DFT-LDA run on hexagonal ZrSe2 [P63mc] finished: volume = 23.9 Å³ per atom
DFT (PBEsol) run on chalcopyrite AgAlSe2 finished: volume = 24.1 Å³ per atom [experiment: volume = 23.83 Å³/atom (diffraction)]
r2SCAN meta-GGA run on monoclinic Y4Os2Ni2SiGe7 [Cm] finished: volume = 18.4 Å³ per atom
DFT (PBEsol) run on orthorhombic BaCa2Ti3F18 [Immm] finished: volume = 18.9 Å³ per atom
MACE-MPA-0 (machine-learned potential) run on C15 EuIr2 finished: volume = 18.7 Å³ per atom
r2SCAN meta-GGA run on Ir2SnB2 [I4/mmm] finished: volume = 13.0 Å³ per atom
r2SCAN meta-GGA run on triclinic Zn12SiGe5O24 [P1] finished: volume = 13.1 Å³ per atom
r2SCAN meta-GGA run on CoNiIn12 [I4/mmm] finished: volume = 23.2 Å³ per atom
DFT-LDA run on tetragonal GeTe2 [I-42d] finished: volume = 30.6 Å³ per atom
PET-OMat-S (machine-learned potential) run on orthorhombic Ru3PtNi2 [Pmma] finished: volume = 13.2 Å³ per atom
rev-vdW-DF2 run on SnSiS2Se2 [P-1] finished: volume = 22.8 Å³ per atom
DFT (PBEsol) run on tetragonal Zr8NbMoGa6 [I-42m] finished: volume = 18.5 Å³ per atom